Simulation summary

Formula & Symmetry & System & measured & Theory & Remark & Result \\
\hline
Ni2ZrSnO6 & R3, No. 146 & neutral Zr interstitial (Zr_i), 40 atoms/cell & - & PBEsol & not the ground state; doubtful: the run may have ended in a false, metastable or unconverged electronic or spin state & calculated widest gap near the Fermi level 0.235 eV; calculated gap between filled and empty levels 0.000 eV \\
Ta3B2 & P4/mbm, No. 127 & Ir substitutional on Ta (Ir_Ta) (6-fold site), substitution level 1/18 & - & rMS-RPBEl & doubtful: it includes the strain energy of another functional's geometry & substitution energy 1.7 eV \\
BeAg2SnSe4 & I-4 & (100) surface, 5.9 Å film & - & PBEsol & doubtful: the gap is so narrow that the bands may be crossed or inverted & calculated smallest direct gap 0.389 eV \\
CoPdNi5 (11-20) & R3m, No. 160 & d_slab = 5.0 Å & - & r2SCAN & - & density of states within about 0.2 eV of the Fermi level 0.892 states/eV per atom; spin polarisation near the Fermi level -59.02 %; largest spin moment on one atom 2.098 μB \\
Ge4Sn4SeSTe6 & I4mm, No. 107 & - & - & HSE06 & doubtful: it includes the strain energy of another functional's geometry & energy of mixing from Ge2Sn2STe3 and Ge2Sn2SeTe3 in the P4mm structure 0.589 meV/atom \\
SrIrGe3 (100) & I4mm, No. 107 & d_slab = 13.3 Å & - & r2SCAN+SOC & - & work function 3.9 eV \\
cubic TiS2 & Fd-3m & Lu substituting for Ti, 1 in 16 & - & r2SCAN & - & substitution energy -0.4 eV \\
silver aluminium telluride & I-42d, No. 122 & - & band gap = 2.27 eV (300 K, room-temperature measurement quoted from Tell et al.) & rVV10 & - & calculated widest gap near the Fermi level 1.025 eV; calculated gap between filled and empty levels 1.025 eV \\
BaMg8Al4 & I4/mmm, No. 139 & - & - & r2SCAN+D3(BJ)+SOC & - & density of states within about 0.4 eV of the Fermi level 0.365 states/eV per atom \\
Ti2TeSe6 & - & 2D sheet & - & PBEsol & - & calculated gap between filled and empty levels 0.163 eV; calculated widest gap near the Fermi level 0.274 eV \\
chromium antimony triselenide & Pnma, No. 62 & - & - & rMS-RPBEl & - & largest spin moment on one atom 3.102 μB \\
Zr3TiO & Pm-3m & neutral Ti vacancy, 35-atom cell, from the pure elements & - & LDA & doubtful: it includes the strain energy of another functional's geometry & defect formation energy 2.6 eV \\
HgZn4STe4 & Imm2 & - & - & HSE06 & - & volume 28 Å³/atom \\
niobium trisulfide-I & - & Zr substitutional on Nb (Zr_Nb) (site 2 of 2), 12.5% Zr-doped & undoped NbS3 (P-1): band gap = 1.0 eV (photoconduction edge) & HSE06+D3(BJ) & - & calculated widest gap near the Fermi level 0.585 eV; calculated gap between filled and empty levels 0.000 eV \\
V2Au3 & P4/nmm, No. 129 & - & - & PBEsol & doubtful & lattice constant a 3.296 Å; lattice constant c 14.34 Å; density 14.77 g/cm³; mean distance to the nearest neighbour 2.709 Å; shortest distance between two atoms 2.685 Å \\
La6AlTe2 & P-62m, No. 189 & - & - & PBEsol & - & volume 31 Å³/atom \\